Calculated properties

Crystal	Space group	System	measured	Method	Electron work function [eV]
(1 1 6) Pd7SnSb2 surface	I4/mmm	-	-	r2SCAN meta-GGA	4.73
(1 0 1) Zr2Si surface	I4/mcm	-	-	DFT (PBEsol)	3.39
(0001) LiCu2S2 surface	P-3m1	-	-	r2SCAN meta-GGA	5.49
(10-17) La2BiTe surface	R-3m	-	-	r2SCAN+rVV10	3.15
(1 1 1) Ta2Ni3 surface	P4/nmm	non-spin-polarized	-	r2SCAN meta-GGA	4.47
TaW2	Fmmm	(113) surface	-	r2SCAN meta-GGA	4.78
(1 0 1) Cu2SeBr surface	I-42d	-	-	r2SCAN+rVV10	5.70
(3 1 -3) Pd5Au5In2 surface	C2/m	-	-	r2SCAN meta-GGA	4.91
(1 1 -1) MgNiSi2 surface	P21/m	non-spin-polarized	-	r2SCAN meta-GGA	4.34
(01-15) PuNi3-type YIr3 surface	-	-	-	r2SCAN meta-GGA	4.22
(2 1 1) CaPd4Si2 surface	P42/mnm	-	-	r2SCAN meta-GGA	4.15
(10-13) Ti2Ta3Mo4 surface	P-3m1	-	-	r2SCAN meta-GGA	4.65
(11-21) Ti2N surface	P-31m	-	-	r2SCAN meta-GGA	3.92
(0 1 1) Cr3C2 surface	Cmcm	-	-	r2SCAN+rVV10	4.45
La5B2N6	C2/m	(111) surface	-	r2SCAN meta-GGA	1.72
(2 2 1) delta-Ni5Ga3 surface	-	non-spin-polarized	-	r2SCAN meta-GGA	4.90
(10-12) Ti3SnC2 surface	P63/mmc	-	-	DFT-LDA	3.76
(10-17) Ti5CN4 surface	R-3m	-	-	r2SCAN+rVV10	3.03
(11-22) Ba3O2Br surface	P-3m1	-	-	r2SCAN meta-GGA	2.34
(0 2 1) TbGeBi surface	Cmcm	-	-	r2SCAN+rVV10	4.45
(0 0 1) LaThSb2Te2 surface	P4/nmm	-	-	r2SCAN+rVV10	4.79
(2 1 1) NbMo surface	Pm-3m	-	-	r2SCAN meta-GGA	3.87
(1 0 1) tetragonal Pt2Si surface	-	-	Pt2Si (I4/mmm): work function 5.17 eV (photoemission in ultrahigh vacuum)	DFT (PBEsol)	5.01
(0001) Ag3Sn3Se8 surface	R-3m	-	-	r2SCAN+rVV10	5.22